PET-OMat-S+D3(BJ) (machine-learned potential) gives a sheet of SnTiHf2S8 (ΔL/L_0 = +1.5% along the in-plane direction orthogonal to a shortest lattice vector, other dimensions clamped) a total energy per atom referenced to zero strain of 1.855 meV/atom and a uniaxial membrane stress (negative in compression) of 1.047 N/m.

GFN1-xTB (tight binding) predicts that SnSi5C2Ge4 [Cm, No. 8] (uniaxial [100] strain of +0.8%) has a density of states within about 0.4 eV of the Fermi energy of 0.093 states/eV per atom, a total energy per atom referenced to zero strain of 0.335 meV/atom and a σ_uniaxial (tensile > 0) of 0.684 GPa.

PBEsol predicts that In7Ni4Sb [R3m, No. 160] has a density of states within about 0.4 eV of the Fermi energy of 0.455 states/eV per atom.

GFN1-xTB (tight binding) gives titanium dioxide-II [Pbcn, No. 60] (+1.6% strain along the [001] axis, no transverse cell relaxation) a lowest zone-center optical phonon frequency (negative if imaginary) of 128.8 cm^-1.

rSCAN predicts that PbSi2Ge3 [C222_1, No. 20] (remark: doubtful: so small a gap may close between the k-points) has a calculated band gap of 0.1 eV.

SevenNet-0 (machine-learned potential) gives Al6Ni2Co [P-3m1, No. 164] a compression modulus of 130 GPa.

vdW-DF-C09 predicts that MgMn2O4 [Cmc21] has a net magnetization of 0.0 μB per atom. Experimentally, MgMn2O4 (phase not stated) has a saturation moment per atom of 0.029 μB (4.2 K, approximate).

LDA predicts that CaF2-type Ga2Pt has a density of states within about 0.2 eV of the Fermi energy of 0.441 states/eV per atom and a Fermi-surface average of v_F of 9.285 10⁵ m/s.

r2SCAN predicts that smithsonite (zinc carbonate) [R-3c, No. 167] has an average volume per atom of 9 Å^3/atom. When it is measured, the volume is 9.39 Å³/atom (diffraction).

SevenNet-0 (machine-learned potential) predicts that SnSiO4 [P2_1, No. 4] (at p = 3 GPa) has an average volume per atom of 14 Å^3/atom.

PBEsol gives Zr6CN5 [C2/m] a crystal density of 7.275 g/cc, an average distance from each atom to its closest neighbor of 2.276 Å, a length of lattice vector a of 5.601 Å, a unit-cell parameter b of 9.707 Å, a cell parameter along the c axis of 5.607 Å and a lattice angle β of the conventional cell of 109.5 °.

PBEsol predicts that SnZnCdGeO6 [R3, No. 146] (sheared by +1.8% between the [0001] and [1-100] axes) has a total energy per atom referenced to zero strain of 0.305 meV/atom and a shear component of the stress tensor of 0.471 GPa.

PET-OMAD-S (machine-learned potential) predicts that xenotime-type lutetium phosphate has an average volume per atom of 12 Å^3/atom. In the lab, it shows a volume of 11.45 Å³/atom (diffraction).

PBE+D3(BJ) predicts that Ga2Li2SSe3 [P3m1, No. 156] has a crystal density of 4.402 g/cc, an average distance from each atom to its closest neighbor of 2.490 Å, a length of lattice vector a of 3.640 Å, a cell parameter along the c axis of 13.88 Å and a Li-site bond length averaged over the 4 nearest neighbours of 2.465 Å.

r2SCAN predicts that B2 RuTi has an average volume per atom of 14 Å^3/atom. In the lab, it shows a volume of 14.42 Å³/atom (diffraction).

PBEsol gives ReScCaSrO6 [F-43m, No. 216] a ΔH_f of -2.7 eV/atom.

PBE predicts that sphalerite (zinc sulfide) (uniaxial [110] strain of +1%) has a lowest zone-center optical phonon frequency (negative if imaginary) of 256.9 cm^-1, an average high-frequency dielectric constant of 5.929 and a long-wavelength index of refraction (isotropic average) of 2.435. Experiment gives unstrained ZnS (zincblende, F-43m) an electronic permittivity of 5.07. Experiment gives unstrained ZnS (β, cubic, F-43m) a refractive index of 2.368 (single crystal, at 589 nm).

PET-OMat-S (machine-learned potential) gives AgAl [Fd-3m] a ΔH_f of 0.1 eV/atom.

PET-OMAD-S (machine-learned potential) gives Ta2NbHf2C5 [Imm2, No. 44] a ΔH_f of -0.8 eV/atom.

AM05 gives tantalum nitride [I4_1md, No. 109] (-2% equibiaxial strain in (001)) a calculated band gap of 0.4 eV. When unstrained TaN (ε, hexagonal B35) is measured, the band gap is 0 eV (a metal, no gap).

PBE+D3 predicts that beta′-AgMg (at p = 8 GPa) has an average volume per atom of 17 Å^3/atom. In experiments on AgMg (Pm-3m) at ambient pressure, the volume is 16.85 Å³/atom (diffraction).

PET-OMat-S (machine-learned potential) gives Cd3ZnSe4 [P3m1] a lowest zone-center optical phonon frequency (negative if imaginary) of 30.65 cm^-1.

PBE predicts that a sheet of WMoSe4 (+2% biaxial strain in its plane) has a calculated smallest direct gap of 1.287 eV.

PBE predicts that Fe10Cr2Lu [Immm, No. 71] has a length of lattice vector a of 4.655 Å, a unit-cell parameter b of 8.286 Å and a cell parameter along the c axis of 8.378 Å.